Computed values

compound & space group & case & theory & atomic volume [Å^3/atom] & experiment \\
\hline
Ca$_{2}$CuZn$_{2}$Sb$_{3}$ & #194 & - & HSE06 & 25.0 & - \\
TlCuTiF7 & P21 & - & r2SCAN+U & 14.0 & - \\
CaN & #12 & - & HSE06 & 17.7 & - \\
Li2ErYTe4 & R-3m & - & r2SCAN+rVV10 & 28.3 & - \\
CuCoF$_{6}$ & #5 & - & r2SCAN+U & 10.7 & - \\
Cs$_{2}$Si$_{2}$S$_{5}$ & #121 & - & r2SCAN+rVV10 & 33.3 & - \\
BaI$_{8}$ & #12 & - & PBE & 128.2 & - \\
NaMnF5 & P21 & - & r2SCAN+U & 13.0 & - \\
CuMn$_{2}$S$_{3}$ & #9 & - & r2SCAN & 19.6 & - \\
ordered Rb$_{0.5}$Na$_{0.5}$BeF$_{3}$ & #4 & - & r2SCAN & 14.8 & - \\
tetragonal BiOBr & - & - & PBE & 24.6 & volume = 20.64 Å³/atom (diffraction) \\
Sn & #166 & without spin polarization & r2SCAN & 41.1 & Sn (I41/amd): volume = 27.05 Å³/atom (diffraction) \\
GdPtCd & #189 & - & r2SCAN & 21.9 & - \\
H$_{2}$O & #36 & - & HSE06 & 10.3 & volume = 10.72 Å³/atom (diffraction) \\
ZrI4 & C2/c & - & r2SCAN+rVV10 & 40.7 & - \\
CoPd$_{2}$Be$_{2}$ & #139 & - & r2SCAN & 10.9 & - \\
Co$_{2}$Mn$_{2}$O$_{5}$(OH)$_{3}$ & #1 & - & r2SCAN+rVV10 & 7.7 & - \\
LiRh6Ga & Cmmm & - & PBE & 13.8 & - \\
Cs$_{6}$Pd$_{2}$Pt & #63 & - & PBE & 42.9 & - \\
cubic Au1 Hf3 N1 & Pm$\bar{3}$m & - & PBE & 17.2 & - \\
Rb$_{2}$Eu(CO$_{3}$)$_{2}$ & #166 & - & r2SCAN & 15.8 & - \\
La$_{2}$BiO$_{3}$Br$_{3}$ & #59 & - & r2SCAN & 22.2 & - \\
SrLa$_{2}$Au$_{3}$Te$_{3}$ & #189 & - & PBE & 29.7 & - \\
TiBAsO$_{6}$ & #46 & - & HSE06 & 12.8 & - \\
antifluorite K$_{2}$O & - & - & r2SCAN+U & 21.5 & volume = 22.22 Å³/atom (diffraction) \\
Na2Fe2MoO5 & P-1 & - & r2SCAN+U & 11.0 & - \\
Sr$_{2}$Ir$_{5}$B$_{4}$ & #69 & - & r2SCAN & 14.4 & - \\
K2Ti6O13 & C2/m & - & r2SCAN+rVV10 & 13.5 & - \\
monoclinic CsSnCl$_{3}$ & - & - & r2SCAN+rVV10 & 33.1 & volume = 34.30 Å³/atom (diffraction) \\
NaOs$_{3}$O$_{9}$ & #164 & - & r2SCAN & 12.3 & - \\
Li$_{2}$CdSiS$_{4}$ & #31 & - & r2SCAN & 20.7 & - \\
TiVSb & #194 & - & PBE & 17.2 & - \\